With PBE+D3(BJ), we obtain for ordered Hg0.5Zn0.5Se(11-20) surface in P3m1, #156 (8.3 Å slab) an ionization potential of 5.6 eV.
Calculations on Al2GaP2As(11-20) surface in P3m1, #156 (7.9 Å slab) with PBE+D3(BJ) yield an ionization potential of 5.6 eV.
Calculations on CaZnBiF(100) surface in P4/nmm, #129 (8.4 Å slab) with DFT-PBEsol yield an ionization potential of 2.7 eV.
With DFT-PBEsol, we obtain for B1 lead telluride(110) surface (13.7 Å slab) an ionization potential of 4.7 eV. In the lab, PbTe (Fm-3m) shows an ionisation energy of 5 eV (photoemission threshold).
Calculations on elpasolite dipotassium sodium hexafluoroaluminate(110) surface (11.5 Å slab) with r2SCAN+D3(BJ)-ATM yield an ionization potential of 7.9 eV.
With DFT-PBE, we obtain for a (100)-oriented surface of lanthanum tantalate (LaTaO4) in I-4m2, #119 (10.0 Å slab) an ionization potential of 5.2 eV.
Calculations on cubic aluminum nitride(110) surface in F-43m, #216 (7.7 Å slab) with DFT-PBE yield an ionization potential of 5.4 eV. As measured, AlN (P63mc) has an ionisation energy of 9.5 eV (air-exposed epitaxial film, unchanged after sputter and anneal, synchrotron ARUPS).
Calculations on the (100) surface of alpha-RbAlF4 in P4/mbm (5.2 Å film) with DFT-PBE yield an ionization potential of 7.4 eV.
With DFT-PBE, we obtain for Sn4C3Ge(11-20) surface in R3m, #160 (7.5 Å slab) an ionization potential of 4.5 eV.
Calculations on the (010) surface of BeZnSTe in Cm (5.8 Å film) with DFT (LDA) yield an ionization potential of 5.9 eV.
Calculations on ordered Si0.5Ge0.25Sn0.25(11-20) surface in R3m, #160 (4.1 Å thick hydrogen-passivated film) with PBE+D3(BJ) yield an ionization potential of 5.0 eV.
With PBE+D3, we obtain for orthorhombic cesium lead bromide(010) surface (4.5 Å slab) an ionization potential of 6.3 eV. In the lab, CsPbBr3 (orthorhombic perovskite, Pnma) shows an ionisation energy of 6.53 eV (film, UPS with fitted band onset).
Calculations on B2NP(11-20) surface in R3m, #160 (8.7 Å slab) with DFT-PBE yield an ionization potential of 4.9 eV.
With HSE06@PBE, we obtain for MgZn2O3(001) surface in Immm, #71 (18.0 Å slab) an ionization potential of 7.1 eV.
With PBE0@PBE, we obtain for the (0001) surface of CaMg2Bi2 in P-3m1 (15.2 Å film) an ionization potential of 4.4 eV.
With DFT-PBEsol, we obtain for GaAl2P3(11-20) surface in P3m1, #156 (9.6 Å slab) an ionization potential of 5.6 eV.
Calculations on a (0001)-oriented surface of indium oxide (In2O3) in P3121, #152 (9.8 Å slab) with AM05 yield an ionization potential of 6.7 eV. When In2O3 (Ia-3) is measured, the ionisation energy is 8.15 eV.
Calculations on marcasite-type ruthenium diantimonide(010) surface (13.3 Å slab) with DFT-r2SCAN yield an ionization potential of 4.8 eV.
With DFT-PBE, we obtain for clinoenstatite-type magnesium metagermanate(001) surface (7.7 Å slab) an ionization potential of 6.4 eV.
Calculations on the (11-20) surface of LiCrPBr in P3m1 (7.0 Å film) with HSEsol yield an ionization potential of 5.3 eV.
Calculations on the (100) surface of BaSrHf2O6 in I-42m (8.8 Å film) with DFT-PBE yield an ionization potential of 5.7 eV.
With WC, we obtain for a film, in (0001) orientation, of lutetium oxide (Lu2O3) (approximately 12 Å thick, with Se on the outermost O sites) an ionization potential of 6.0 eV.
With DFT (LDA), we obtain for the (0001) surface of hexagonal Na3P in P63/mmc (17.5 Å film) an ionization potential of 2.4 eV.
Calculations on a 2D slab of aluminum chloride (AlCl3) in C2/m, #12 (1-layer-thick film) with r2SCAN+D3(BJ) yield an ionization potential of 8.3 eV.
With r2SCAN+D3(BJ), we obtain for a sheet of Zn2PI in R3m (4 layers) (remark: doubtful) an ionization potential of 4.0 eV.
With HSE06@PBE, we obtain for a 2D slab of ordered H2Cd0.5Zn0.5O2 in P2/m, #10 (layer count 2) an ionization potential of 5.4 eV.
Calculations on a 2D slab of Sn2PtS4Se2 with RPBE yield an ionization potential of 6.3 eV.
With DFT-HSE06, we obtain for ordered Sc0.5Al0.5N(110) surface in P4/mmm, #123 (12.8 Å slab) an ionization potential of 4.2 eV.
With PBE+D3(BJ), we obtain for a 2D slab of ordered ScSbS1.5Te1.5 in Cm, #8 (layer count 2) (remark: doubtful) an ionization potential of 5.0 eV.
Calculations on ordered AlP0.5As0.5(110) surface in Pmn21, #31 (3.4 Å slab) with DFT-PBE yield an ionization potential of 5.6 eV.
Calculations on a 2D slab of SnPtSSe3 in C2/m, #12 (1-layer-thick film) with rev-vdW-DF2 (remark: doubtful) yield an ionization potential of 5.5 eV.
Calculations on GaBP2(11-20) surface in P3m1, #156 (5.2 Å slab) with DFT-PBEsol yield an ionization potential of 5.3 eV.